DFT results

Crystal  Space group  Case  Functional  Remark  Result  experimental value
calcium tungstate  I4_1/a  substitutional Y impurity at the Ca site (Y_Ca), 12.5% Y  PBEsol  -  computed widest gap near the Fermi level 3.914 eV; computed gap between filled and empty levels 0.000 eV  -
Zr3GeO8  I-42m  Sn substituting for Zr (8-fold site), 1 in 6  HSE06  -  computed widest gap near the Fermi level 4.842 eV; computed gap between filled and empty levels 4.842 eV  -
Cd4Hg3Te7  R3m  substitutional Mg impurity at the Cd site (Mg_Cd) (site 3 of 4), 1 in 12  HISS  -  computed widest gap near the Fermi level 0.936 eV; computed gap between filled and empty levels 0.936 eV  -
Ga4Al2N3P3  P2  -  M11  -  computed widest gap near the Fermi level 4.972 eV; computed gap between filled and empty levels 4.972 eV  -
cesium copper tribromide  C222_1  neutral vacancy on the Cs sublattice (V_Cs) (18-fold site), 40-atom cell  HSE06  doubtful: a missing or small moment may come from starting with too little spin, or none  computed widest gap near the Fermi level 0.505 eV; computed gap between filled and empty levels 0.000 eV  undoped CsCuBr3 (orthorhombic, face-sharing octahedral dimers, C2221): band gap = 1.8 eV (powder, 300 K, diffuse reflectance UV-Vis)
Rb4K2Fe2O5  Cm  substitutional Sr impurity at the K site (Sr_K), 1 in 4  HSE06  doubtful: the moment doesn't fit the electron count, so bands are partly filled on this k-mesh  computed widest gap near the Fermi level 2.376 eV; computed gap between filled and empty levels 0.000 eV; net spin moment of the cell 0.750 μB; largest spin moment on one atom 3.553 μB  -
CuBC4N4  P-43m  -  B1WC  -  computed widest gap near the Fermi level 4.768 eV; computed gap between filled and empty levels 4.768 eV  -
In4Al3N7  I-4m2  C substituting for N (site 3 of 4), 7.14% C  HSE06  -  computed widest gap near the Fermi level 0.909 eV; computed gap between filled and empty levels 0.000 eV  -
stannite CZTSe  -  substitutional Sc impurity at the Cu site (Sc_Cu), 1 in 10  HSE06  doubtful  computed widest gap near the Fermi level 0.487 eV  undoped Cu2ZnSnSe4 (I-4): band gap = 1.0 eV (direct)
silicon disulfide  P2_1/c  substitutional Ga impurity at the Si site (Ga_Si), 1 in 12  rVV10  -  computed widest gap near the Fermi level 2.769 eV; computed gap between filled and empty levels 0.000 eV  -
MgO2  Pa-3  -  r2SCAN  -  computed widest gap near the Fermi level 4.695 eV; computed gap between filled and empty levels 4.695 eV  MgO2 (Pa-3): optical gap = 4.41 eV (nanostructure, UV-Vis absorption)
ilmenite cadmium metastannate  R-3  substitutional Zn impurity at the Cd site (Zn_Cd), 1 in 8  r²SCANh  -  computed widest gap near the Fermi level 2.606 eV; computed gap between filled and empty levels 2.606 eV  undoped CdSnO3 (ilmenite, R-3): band gap = 3.07 eV
chalcopyrite zinc germanium phosphide  -  substitutional Te impurity at the Ge site (Te_Ge), 1 in 8  HSE06  -  computed widest gap near the Fermi level 0.299 eV; computed gap between filled and empty levels 0.171 eV  undoped ZnGeP2 (chalcopyrite, I-42d): band gap = 2.2 eV (298 K)
Cu2InGaSe2Te2  C2  substitutional As impurity at the Te site (As_Te), 12.5% As  HSE06  -  computed widest gap near the Fermi level 0.874 eV; computed gap between filled and empty levels 0.000 eV  -
MgZrGe2O7  C2  -  r2SCAN  -  computed widest gap near the Fermi level 4.901 eV; computed gap between filled and empty levels 4.901 eV  -
Cu3Ga3Se2Te4  Cc  substitutional S impurity at the Se site (S_Se) (site 1 of 2), 1 in 4  HSE06  -  computed widest gap near the Fermi level 1.099 eV; computed gap between filled and empty levels 1.099 eV  -
Mg6La3Zn3AsP8  P321  far pair  PBEsol  -  computed widest gap near the Fermi level 0.514 eV; computed gap between filled and empty levels 0.514 eV  -
AgInHfS4  Imma  substitutional Pb impurity at the In site (Pb_In), 1 in 4  vdW-DF2  -  computed widest gap near the Fermi level 0.893 eV; computed gap between filled and empty levels 0.000 eV  -
majindeite (Mg2Mo3O8)  -  substitutional Sn impurity at the Mo site (Sn_Mo), 1 in 6  HSE06  doubtful: a label or description may not fit the structure that was computed  computed widest gap near the Fermi level 1.122 eV; computed gap between filled and empty levels 1.122 eV  -
ScAuOSe  P2_1  -  DD-RSH-CAM  -  computed widest gap near the Fermi level 2.433 eV; computed gap between filled and empty levels 2.433 eV  -
B3 aluminum antimonide  -  substitutional vanadium impurity at the Al site, 1 in 16  evGW@r²SCAN  -  computed widest gap near the Fermi level 1.122 eV; computed gap between filled and empty levels 1.122 eV  undoped AlSb (F-43m): band gap = 1.58 eV (indirect)
TiSi4C5  Cm  P substituting for C (site 3 of 5), 6.67% P  HISS  doubtful: the cell isn't fully relaxed  computed widest gap near the Fermi level 2.314 eV; computed gap between filled and empty levels 0.000 eV; net spin moment of the cell 0.250 μB; largest spin moment on one atom 0.084 μB  -
Ba3La4O9  R3  -  vdW-DF3-opt2  -  computed widest gap near the Fermi level 2.809 eV; computed gap between filled and empty levels 2.809 eV  -
BaLa2FeS5  I4/mcm  neutral vacancy on the Ba sublattice (V_Ba), 36-atom cell  r2SCAN  -  computed widest gap near the Fermi level 0.211 eV; computed gap between filled and empty levels 0.000 eV  -
barium bromide  P31m  -  HSE06  -  computed widest gap near the Fermi level 4.991 eV; computed gap between filled and empty levels 4.991 eV  -
Rb2LiInF6  Fm-3m  -  HSE06  -  computed widest gap near the Fermi level 7.846 eV; computed gap between filled and empty levels 7.846 eV  -
MgCdSeTe  I212121  Al substituting for Mg, 10% Al  HSE06  -  computed widest gap near the Fermi level 1.953 eV; computed gap between filled and empty levels 0.000 eV  -
clinopyroxene MgGeO3  C2/c  -  HSEsol  -  computed widest gap near the Fermi level 4.521 eV; computed gap between filled and empty levels 4.521 eV  MgGeO3 (Pbca): optical gap = 5.68 eV (polycrystal, 295 K, diffuse reflectance)
LiH3NI  P21  neutral Ar interstitial, 48-atom cell  r²SCAN+rVV10  -  computed widest gap near the Fermi level 4.507 eV; computed gap between filled and empty levels 4.507 eV  -
Zn3WN4  Pmn2_1  substitutional P impurity at the N site (P_N) (site 3 of 3), 6.25% P  PBEsol  -  computed widest gap near the Fermi level 2.092 eV; computed gap between filled and empty levels 2.092 eV  undoped Zn3WN4 (Pmn21): band gap = 4.0 eV (powder, diffuse reflectance)
8H-zinc sulphide  -  substitutional I impurity at the S site (I_S) (site 4 of 4), 3.12% I  mBEEF  doubtful: the moment doesn't fit the electron count, so bands are partly filled on this k-mesh  computed widest gap near the Fermi level 1.954 eV; computed gap between filled and empty levels 0.000 eV  undoped ZnS (8H, P63mc): band gap = 3.83 eV
tetragonal PTO  P4mm  substitutional Ge impurity at the O site (Ge_O) (1-fold site), 1 in 18  LDA  doubtful  computed widest gap near the Fermi level 0.562 eV  -